DFT results

When Fe2PtNi in Pmmm is calculated with GGA-PBEsol, the volume is 12.1 Å³/atom. We ran MACE-MPA-0 (machine-learned potential) on wurtzite AlSb and found that its volume is 29.9 Å³/atom. When AlSb (F-43m) is measured, the volume is 28.86 Å³/atom (diffraction). We ran MACE-MPA-0+D3(BJ) (machine-learned potential) on 1T-HfSe2 in P-3m1, No. 164 ((0001) plane strained biaxially by -3%) and found that its volume is 22.7 Å³/atom. We ran PET-OMat-S (machine-learned potential) on Pb4S3Se in Cmmm and found that its volume is 27.8 Å³/atom. When tetragonal NaNbO3 in P4/mbm, No. 127 ((110) plane strained biaxially by +2%) is calculated with GGA-PBE, the volume is 12.7 Å³/atom. As measured, unstrained NaNbO3 (Pbcm) has a volume of 11.92 Å³/atom (diffraction). When orthorhombic NiGe in Pnma (-2.25% uniaxial strain along [100]) is calculated with GGA-PBEsol, the volume is 13.1 Å³/atom. Experimentally, unstrained NiGe (Pnma) has a volume of 13.40 Å³/atom (diffraction). We ran GGA-PBEsol on HfTi3O8 in P2 (+1% uniaxial strain along [001]) and found that its volume is 10.7 Å³/atom. We ran SevenNet-l3i5 (machine-learned potential) on Ge3Si2Sn in Imm2, No. 44 ([010] axis strained uniaxially by -3%) and found that its volume is 23.7 Å³/atom.